DFT results

We ran DFT (r2SCAN) on orthorhombic ScRuB2 (Pnma) and found that its spin polarization of the current (negative for minority spin) is 0.0 %, its minimum plasma frequency over all directions is 1.82 eV, its free-carrier plasma frequency along the direction where it is highest is 2.07 eV, its resistivity × mean free path (ρλ) is 25.2 10⁻¹⁶ Ω m², its ρλ figure of merit along the optimum axis is 23.7 10⁻¹⁶ Ω m² and its highest ρλ among the transport axes is 28.9 10⁻¹⁶ Ω m².
When triclinic ScAl3O6 (P1) is calculated with DFT (r2SCAN), the volume is 13.7 A^3/atom.
When tetragonal Sr2PtH4 (I4/mmm) is calculated with DFT-PBEsol, the magnetization M is 0.00 μB/atom.
We ran r2SCAN, of the electrons alone, at long wavelengths on rhombohedral Sr2BiScO6 (R-3) and found that its index of refraction is 2.095 and its refractive index anisotropy (Δn) is 0.023.
When orthorhombic NaSrAu4 (Imm2) is calculated with DFT-PBEsol, the volume is 22.6 A^3/atom.
When cubic RuOsAl2 (Fm-3m) is calculated with DFT-PBEsol, the density is 10.78 g cm⁻³ and the electronic DOS g(E_F) is 0.70 per eV per atom.
When rock-salt ScS (Fm-3m) is calculated with DFT-PBEsol, the density is 3.75 g cm⁻³ and the electronic DOS g(E_F) is 0.50 per eV per atom. In experiments on it, the density is 3.59 g/cm³ (pycnometry).
When LiCaF3 (Pm-3m) is calculated with DFT (r2SCAN), the high-frequency dielectric constant ε_∞ is 2.33, the lowest optic-mode frequency ω_opt,min is -42 cm⁻¹ and the highest zone-centre vibrational frequency including the LO shift is 669 cm⁻¹.
We ran hybrid DFT (HSE06) on orthorhombic Ge2SeSF4 (Imm2) and found that its theoretical min. direct gap is 1.03 eV.
We ran the Bethe-Salpeter equation (on r2SCAN's bands) on monoclinic CsSbO2 (C2/c) and found that its lowest singlet exciton binding energy from the Bethe–Salpeter equation is 0.931 eV, its splitting between the lowest singlet and the lowest bright exciton is 494 meV, its energy of the first non-dark singlet exciton relative to the lowest singlet is 494 meV, its total oscillator strength of the lowest bright exciton is 0.23 per nm³, its lowest bright exciton oscillator strength for optimally polarised light is 0.7 per nm³ and its exciton singlet–triplet splitting is 484.0 meV.
We ran hybrid DFT (HSE06) on monoclinic potassium germanium iodide (Cc) and found that its theoretical min. direct gap is 2.76 eV.
We ran r2SCAN+rVV10 on tetragonal RaCdBiP (P4/nmm) and found that its theoretical energy gap is 0.00 eV.
When LiCdTaS4 (I-4) is calculated with DFT (r2SCAN), the density is 3.94 g cm⁻³, the signed distance to the hull of all other phases (positive above) is 63 meV atom⁻¹ and the cohesive energy of the solid is 4.26 eV per atom.
When tetragonal Cs2PbI2Br2 (I4/mmm) is calculated with r2SCAN+rVV10, the E_f is -1.50 eV per atom.
When orthorhombic zirconium oxysulfide (Pnma) is calculated with DD-r2SCANH with spin-orbit coupling, the theoretical energy gap is 3.35 eV.
We ran DFT-PBEsol on cubic rhodium monotelluride (Pm-3m) and found that its volume is 18.1 A^3/atom. When RhTe (P63/mmc) is measured, the volume is 19.51 Å³/atom (diffraction).
When trigonal LiBaAuS2 (P3m1) is calculated with r2SCAN+rVV10, the density is 5.93 g cm⁻³ and the cohesive energy of the solid is 4.09 eV per atom.
When SnSe (C2/m) is calculated with DFT (r2SCAN), the magnetization M is 0.00 μB/atom.
We ran r2SCANh on rhombohedral Rb2UTiO6 (R3m) and found that its theoretical min. direct gap is 3.10 eV, its theoretical band gap in the presence of spin-orbit coupling is 2.72 eV and its density is 6.64 g cm⁻³.
We ran DFT (r2SCAN) on hexagonal NaZnGe (P6_3/mmc) and found that its magnetization M is 0.00 μB/atom.
When Li3VO4 (Pmn21) is calculated with DFT (r2SCAN), the E_f is -2.55 eV per atom.
When Sr8Cu3In4N5 (Immm) is calculated with r2SCAN+rVV10, the magnetization M is 0.00 μB/atom.
When orthorhombic CsSb2I7 (Fmm2) is calculated with r2SCAN+rVV10, the theoretical min. direct gap is 0.92 eV.
We ran DFT (r2SCAN) on tetragonal LiCu (P4/mmm) and found that its density is 4.69 g cm⁻³, its cohesive energy of the solid is 2.70 eV per atom and its electronic DOS g(E_F) is 0.30 per eV per atom.
We ran DFT (r2SCAN) on TaMo (Cmmm) and found that its magnetization M is 0.00 μB/atom.
We ran r2SCAN, averaged at 300 K on monoclinic K2PbIn2O6 (C2/m) and found that its average hole effective mass is 4.14 m0.
When orthorhombic CN (Pnnm) is calculated with DFT (r2SCAN), the high-frequency dielectric constant ε_∞ is 5.05, the frequency of the softest optical mode at the Brillouin-zone center is 298 cm⁻¹, the highest zone-centre vibrational frequency including the LO shift is 1413 cm⁻¹ and the mean wavenumber of the polar vibrational modes is 845 cm⁻¹.
When hexagonal lithium chloride (P6_3/mmc) (gap: G0W0) is calculated with the Bethe-Salpeter equation (on r2SCAN's bands, from G0W0's gap), the theoretical excitation energy of the lowest bright exciton (using the G0W0 quasiparticle gap) is 8.47 eV.
We ran DFT-PBE on tetragonal Sc2ZrIn (P4/mmm) (compare: mixture) and found that its equilibrium volume V_0 (GGA-PBE) is 22.71 A^3/atom, its GGA-PBE formation energy E_form is -0.254 eV per atom and its largest atom-resolved magnetic moment from GGA-PBE is 0.00 μ_B.
When tetragonal ThCoSi (P4/nmm) is calculated with DFT (r2SCAN), the density is 9.26 g cm⁻³, the cohesive energy of the solid is 5.78 eV per atom and the electronic DOS g(E_F) is 0.507 per eV per atom.
When monoclinic Cu2ZnI6 (P2) is calculated with r2SCAN+rVV10, the density is 4.46 g cm⁻³, the signed distance to the hull of all other phases (positive above) is 115 meV atom⁻¹, the cohesive energy of the solid is 2.30 eV per atom and the electronic DOS g(E_F) is 0.48 per eV per atom.
When orthorhombic NaCa2Cu3Sb3 (Pmmn) is calculated with DFT (r2SCAN), the density is 5.39 g cm⁻³, the signed distance to the hull of all other phases (positive above) is 35 meV atom⁻¹, the cohesive energy of the solid is 3.32 eV per atom and the electronic DOS g(E_F) is 0.22 per eV per atom.